DFT results

## ordered Sn0.125Si0.875 (Cm), uniaxial strain ε = +1.5% along [100]
PBE0@PBE results
calculated smallest direct gap: 1.512 eV

## Al2B2N2AsP (P-6m2), +3.6% shear strain between [11-20] and [0001]
PBE+D3(BJ) results
remark: without LO-TO splitting
top optical phonon: 1011 cm-1

## CuNi2Sn (P3m1), ε_biax = -4.5% in the (0001) plane
MACE-MPA-0 (machine-learned potential) results
energy relative to the unstrained cell: 52.17 meV/atom
mean in-plane stress, positive in tension: -13.60 GPa

## Ta6GeSi (Pm-3), +1% biaxial strain in the (110) plane, other dimensions held
GGA-PBEsol results
density of states within about 0.2 eV of the Fermi level: 1.051 states/eV per atom
energy relative to the unstrained cell: 4.208 meV/atom
mean in-plane stress, positive in tension: 4.426 GPa

## Hf2LaNaO6 (P4/mmm)
r²SCAN results
remark: doubtful
mean electron mass: 1.19 m_e

## ordered CaW0.5Mo0.5O4 (C2)
PBE0@PBE results
calculated band gap: 5.8 eV

## O2Ti (P3221), uniaxial strain ε = +1.6% along [1-100]
PBEsol+U results
remark: doubtful
hole mass (harmonic mean over directions): 1.745 m_e
lab value: unstrained O2Ti (anatase, I41/amd): hole mass = 0.8 m_e (298 K)

## Ga3Al2P4As (R3m)
PET-OMAD-S (machine-learned potential) results
energy of formation: -0.4 eV/atom

## CsBa2PBr2 (P-6m2)
LAK results
mean electron mass: 0.42 m_e

## K2N2TeZn3 (P6/mmm)
MACE-MPA-0 (machine-learned potential) results
remark: without LO-TO splitting
top optical phonon: 723 cm-1

## Hf3S4Se2, sheet, +1.5% biaxial strain in its plane
r²SCAN results
remark: doubtful
mean electron mass: 0.47 m_e

## Mo4N5Zr (Immm)
GGA-PBE results
density: 8.535 g/cm³
mean distance to the nearest neighbour: 2.142 Å
lattice constant a: 2.997 Å
lattice constant b: 4.295 Å
mean distance from the Mo site to its 6 nearest neighbours: 2.223 Å

## ordered Sc0.8Ga0.2N (R3m)
GGA-PBEsol results
calculated band gap: 2.5 eV

## B2Ga3N5 (I-4m2)
DFT-LDA results
remark: doubtful: it includes the strain energy of another functional's geometry
energy of formation: -0.8 eV/atom

## cubic HfO3Sn, at 3 gigapascals
GLLB-SC results
hole mass (harmonic mean over directions): 0.461 m_e

## Ag2Pb3 (P-3m1)
r²SCAN results
volume: 27 Å³/atom

## AlAsGa4N6 (P3m1)
r²SCAN results
remark: doubtful: the gap is so narrow that the bands may be inverted
hole mass (harmonic mean over directions): 2.849 m_e

## BiNaS2 (R-3m), at 1.5 gigapascals
PBE0 results
calculated smallest direct gap: 2.905 eV
lab value: BiNaS2 (alloy, Fm-3m): band gap = 1.4 eV (nanostructure, optical absorption)

## Na2NiO7Re2 (Cmcm)
PBE+U results
largest spin moment on one atom: 1.730 μB

## Ba3O9Ti2Zr (Amm2)
r²SCAN results
energy of formation: -3.5 eV/atom

## costibite CoSSb, at 7.5 gigapascals
GGA-PBEsol results
lattice constant a: 3.517 Å
lattice constant b: 4.705 Å
lattice constant c: 5.671 Å
density: 7.528 g/cm³
mean distance to the nearest neighbour: 2.277 Å
shortest distance from S to its first shell of neighbours: 2.207 Å
lab value: CoSSb (Pmn21): a = 3.608, b = 4.873, c = 5.852 Å (diffraction, on the paper's own axes); CoSSb (marcasite type, Pmn21) at ambient pressure: density = 6.87 g/cm³ (298 K, ordered, mineral costibite, X-ray density)

## AlCoRuTa (P4mm)
r²SCAN results
density of states within about 0.2 eV of the Fermi level: 0.498 states/eV per atom
mean Fermi velocity: 3.438 10⁵ m/s

## NbSi6Ta2 (C2/m)
PET-MAD-S 1.6 (machine-learned potential) results
energy of formation: -0.4 eV/atom

## ordered W0.25Mo0.75S2 (Pmm2), ε_biax = -1% in the (010) plane
rev-vdW-DF2 results
energy relative to the unstrained cell: 3.195 meV/atom
mean in-plane stress, positive in tension: -2.871 GPa